{"compound": "NbV3O8", "space_group": "Cmmm", "system": "+1.12% shear strain between [001] and [010]", "method": "GGA-PBE", "D(E) averaged from about 0.4 eV below to about 0.4 eV above E_F [states/eV per atom]": 0.436, "electron spin polarization in an energy window around E_F [%]": 84.61, "maximum site-projected spin moment [Bohr magnetons]": 1.283}
{"compound": "TiS", "space_group": "Fm-3m", "method": "r2SCAN+rVV10", "D(E) averaged from about 0.4 eV below to about 0.4 eV above E_F [states/eV per atom]": 0.919}
{"compound": "Bi3Ga2In", "space_group": "No. 156", "method": "MS2", "remark": "doubtful: it includes the strain energy of another functional's geometry", "heat of formation [eV per atom]": 0.07}
{"compound": "Ag2Na", "space_group": "No. 227", "method": "r2SCAN meta-GGA", "mean atomic volume [Å³ per atom]": 20.7, "observed": "volume = 20.72 Å³/atom (diffraction)"}
{"compound": "vacancy-ordered double perovskite SnCs2Cl6", "method": "GGA-PBE", "remark": "without LO-TO splitting", "highest Γ-point phonon frequency [cm⁻¹]": 280, "observed": "highest zone-centre phonon = 308 cm⁻¹ (vacancy-ordered double perovskite, powder, Raman spectroscopy)"}
{"compound": "Co3Ru3WTa", "space_group": "No. 99", "method": "revTPSS", "mean atomic volume [Å³ per atom]": 12.8}
{"compound": "Ge-II", "method": "r2SCAN+D3(BJ)", "D(E) averaged from about 0.2 eV below to about 0.2 eV above E_F [states/eV per atom]": 0.363, "Fermi velocity averaged over the Fermi surface [10⁵ m/s]": 14.09}
{"compound": "ZnCdMg2O4", "space_group": "No. 6", "method": "r2SCAN meta-GGA", "smallest first-neighbour distance of zinc [angstrom]": 1.941, "maximum distance from Zn to its first-shell neighbors [angstrom]": 1.993}